LiBiI4 (Imma), (110) surface, 12.5 Å film
functional: PBE+D3(BJ)
electron affinity: 4.29 eV

SnGe3I8 (R-3m, No. 166), sheet, thickness of 2 layers
functional: rVV10
electron affinity: 4.08 eV

PdIrGe (P4/nmm, No. 129)
functional: LAK
density of states within about 0.4 eV of the Fermi level: 0.545 states/eV per atom

NbTa2C3 (001) (Immm, No. 71), 14.3 Å thick layer
functional: DFT (LDA)
work function: 4.47 eV

3R-Ta2CS2 (R-3m, No. 166), I substituting for S, substituted fraction x = 1/14
functional: PBE+D3(BJ)
lattice constant a: 3.272 Å
lattice constant c: 25.80 Å
mean distance from the doped site to its 3 nearest neighbours: 2.848 Å
change in volume per atom: 3.459 %

Zr6HfC2N5 (P1, No. 1), neutral Zr vacancy (site 5 of 6), 28-atom host supercell
functional: DFT-PBE
mean outward shift of the defect site's first shell of neighbours: 0.113 Å
largest shift of a host atom: 0.140 Å

orthorhombic GeSe, sheet, thickness of 2 layers
functional: rev-vdW-DF2
ionization energy: 4.73 eV
expt.: GeSe (orthorhombic (GeS-type, Pnma)): ionisation energy 5.47 eV (photoemission)

CuAu-ordered Ga2PAs (P-4m2, No. 115), Sb substituting for As, substituted fraction x = 1/8
functional: DFT (r2SCAN)
lattice constant a: 3.949 Å
lattice constant c: 5.591 Å
mean distance from the doped site to its 4 nearest neighbours: 2.573 Å
change in volume per atom: 1.581 %

SnGeS2Se2 (C2/m, No. 12)
functional: PBEsol+D3(BJ)
energy of formation: -0.36 eV/atom

Pb4S2SeTe (P-1, No. 2), neutral Te vacancy, 32 atoms per supercell, pure elements as reference
functional: DFT-PBEsol
remark: doubtful
defect formation energy: 1.74 eV

Pb5S3Se2 (C2/m, No. 12), neutral Pb vacancy (site 3 of 3), 30-atom host supercell
functional: DFT (r2SCAN)
mean outward shift of the defect site's first shell of neighbours: 0.146 Å
largest shift of a host atom: 0.162 Å

Ni3VTe8 (C2/m, No. 12)
functional: hybrid DFT (HSE06)
net moment: 0.20 μB/atom

Ti3ZrO8 (P2/m, No. 10)
functional: r²SCAN0
calculated widest gap near the Fermi level: 4.559 eV
calculated gap between filled and empty levels: 4.559 eV

KF (001) (Fm-3m, No. 225), 5.3 Å thick layer
functional: WC
calculated band gap: 5.23 eV
expt.: bulk KF (Fm-3m): band gap 11.0 eV

SnSi3 (Cmcm, No. 63), neutral Si vacancy (next to 2 Si and 2 Sn), supercell of 32 atoms, under silicon-rich conditions
functional: DFT-PBEsol
defect formation energy: 2.05 eV

ZnMgO2 (Pmn2_1, No. 31)
functional: PW91
calculated smallest direct gap: 2.011 eV
expt.: ZnMgO2 (alloy, P63mc): band gap 4.5 eV (film)